DFT results

formula & symmetry & case & functional & calculated E$_g$ (direct) [eV] & experiment \\
\hline
ZrPN3 & Amm2 & - & GLLB-SC & 2.125 & - \\
hawleyite (CdS) & - & - & GW (G0W0 from PBE) & 1.783 & band gap 2.4 eV (sphalerite) \\
TlGeI$_3$ & R3m, no. 160 & uniaxial strain ∥ [0001]: +0.8% & HSE06@PBE & 1.355 & - \\
BiZrBaNaO$_6$ & P4/nmm, no. 129 & uniaxial strain ∥ [110]: -1% & r2SCAN & 2.059 & - \\
In4P3As & Amm2 & - & HSE06 & 0.955 & - \\
Si$_3$N$_4$ & P6$_3$/m, no. 176 & 15 GPa, relaxed from P63/m & LDA & 4.579 & Si3N4 (γ, spinel, Fd-3m) at ambient pressure: band gap 5.05 eV \\
AlGa$_2$In$_3$As$_6$ & P$\bar{4}$m2, no. 115 & - & HSE03 & 0.825 & - \\
BiTeCl & P6$_3$mc, no. 186 & +4.5% (0001) biaxial strain & HSE06@PBE & 1.369 & unstrained BiTeCl (polar hexagonal layered, P63mc): band gap 0.7 eV (optical spectroscopy) \\